Computed values

Crystal & Space group & Theory & Remark & Result & lab value \\
\hline
Ni$_{5}$Te$_{4}$ & Pmm2 & DFT (r2SCAN) & - & largest atomic moment 0.51 μB; magnetisation 0.00 T; size of the spin polarisation at Fermi level 0.0 %; lead of parallel spins over the best other order -6 meV per magnetic atom & - \\
Sr$_{7}$Tl$_{6}$Br$_{2}$ & Fm-3m & r2SCAN+rVV10 & - & largest atomic moment 0.30 μB; magnetisation 0.08 T; size of the spin polarisation at Fermi level 17 % & - \\
VFeP & Pnma & DFT (r2SCAN) & - & largest atomic moment 0.66 μB; magnetisation 0.00 T; size of the spin polarisation at Fermi level 0.0 %; lead of parallel spins over the best other order -7 meV per magnetic atom & - \\
Ba$_{3}$SnN & P6$_{3}$/mmc & DFT (r2SCAN) & - & largest atomic moment 0.41 μB; magnetisation 0.06 T; size of the spin polarisation at Fermi level 55 %; lead of parallel spins over the best other order 8 meV per magnetic atom & - \\
CsNiP & Cmcm & r2SCAN+rVV10 & - & largest atomic moment 0.43 μB; magnetisation 0.00 T; size of the spin polarisation at Fermi level 0.0 %; lead of parallel spins over the best other order -7 meV per magnetic atom & - \\
chalcopyrite CuFeS$_{2}$ & - & r2SCAN+rVV10 & - & largest atomic moment 3.34 μB; magnetisation 0.00 T; lead of parallel spins over the best other order -400 meV per magnetic atom & ordered moment = 3.57 μB (chalcopyrite, tetragonal, for Fe, 4.2 K, powder neutron diffraction) \\
Li2CoO3 & C2/m & r2SCAN+U & - & largest atomic moment 0.93 μB; magnetisation 0.00 T; lead of parallel spins over the best other order -5 meV per magnetic atom & - \\
CaLaMg$_{2}$ & P4/mmm & DFT (r2SCAN) & the magnetic order is undecided & largest atomic moment 0.16 μB; magnetisation 0.04 T; size of the spin polarisation at Fermi level 1 %; lead of parallel spins over the best other order 0.0 meV per magnetic atom & - \\